Computed values

According to r²SCAN, SnZr2 (No. 139) has a shear modulus μ of 42 GPa and a Young's modulus E of 112 GPa. According to HSE, Ga3Rb (No. 119) has a computed band-gap energy of 0.56 eV. According to r²SCAN, Hf5Sn3C (P63/mcm) has a density of 11.96 g cm⁻³, a ΔE vs. competing phases of -2 meV atom⁻¹, an energy of cohesion of 6.08 eV per atom and a D(E_F) of 0.56 per eV per atom. At the r²SCAN level, AlCu2Sm (No. 194) shows a formation energy E_f of the most favorable swap defect between two different elements of 0.65 eV. According to PET-MAD, on structures that it relaxed and DFT didn't, the (10-14) surface of ZrTaC2 (R-3m) (remark: on (10−14), with the saddle 0.39 eV below the gas) has an energy barrier for dissociating gaseous H2O on the surface from a machine learning force field (MLFF), with structures optimised by the same model of 0.00 eV. According to GGA-PBEsol, the (201) Pt2LuSi surface (No. 62) has a surface energy per unit area of 1.73 J m⁻². At the r²SCAN+rVV10 level, Bi2Sb2Te3 (R-3m) shows an average volume per atom of 33.4 Å³/atom. According to r²SCAN, Sc2GeTe (R-3m) has a density of 5.15 g cm⁻³, a ΔE vs. competing phases of 20 meV atom⁻¹, an energy of cohesion of 4.73 eV per atom and a D(E_F) of 0.13 per eV per atom. According to r²SCAN, Co5Fe3 (No. 65) has a total magnetic moment per atom of 2.28 μB per atom. According to a learned potential (on structures that it relaxed and DFT didn't), NiZnSi2O6 (No. 15) (ion: Cu, by: interstitial, directions: 1) has a lowest barrier to long-range interstitial Cu migration from a machine-learned interatomic potential of 0.496 eV. At the r²SCAN0 level, Zr15MnCa16O48 (No. 2) shows a formation energy per atom of -3.57 eV per atom. At the r²SCAN+rVV10 level, GaBiSe3 (No. 40) shows a formation energy per atom of -0.53 eV per atom. According to r²SCAN, Dy4Ba3O9 (No. 155) (remark: 4f moments left out) has a total magnetic moment per atom of 0.00 μB per atom. According to HSE, SnZnNa2S4 (No. 31) has a formation energy E_f of the most favorable swap defect between two different elements of 0.76 eV. At the r²SCAN level, Ga2SiTe (No. 115) shows an average volume per atom of 25.8 Å³/atom. According to r²SCAN+U, a neutral O vacancy in O3-type CrNaO2 has a change in total cell magnetization due to one vacancy of 0.00 μ_B. According to HSE, Sr8HfTi7O24 (I4mm) has a computed band-gap energy of 3.43 eV. According to r²SCAN+rVV10, Hf2Ge (No. 140) has an average volume per atom of 19.0 Å³/atom. According to the study of a defect (r²SCAN, against HSE06's band edges), a Cl interstitial defect in Ga4GeSb2Se (No. 121) has an E_form (mid-gap Fermi level, growth conditions favoring the defect) of 2.70 eV and a midgap interstitial formation energy E_form relative to the elemental phase of 0.89 eV. According to r²SCAN+rVV10, the (101) HgAg2SiTe2S2 surface (No. 5) has a surface energy per unit area of 0.40 J m⁻². At the r²SCAN level, a neutral Pt vacancy in Pt2Mg (No. 227) shows a change in total cell magnetization due to one vacancy of 0.00 μ_B. At the HSE level, BaAs2O6 (No. 15) shows a computed minimum direct energy gap of 5.02 eV. At the GGA-PBEsol level, Al3RuSc2 (No. 194) shows an average volume per atom of 16.9 Å³/atom. At the evGW0 from r²SCAN level, ZnCd2Se3 (No. 44) shows an E_g^dir (evGW₀) of 2.04 eV. When ZnCd2Se3 (alloy, P63mc) is measured, the band gap is 1.99 eV (295 K, photoluminescence).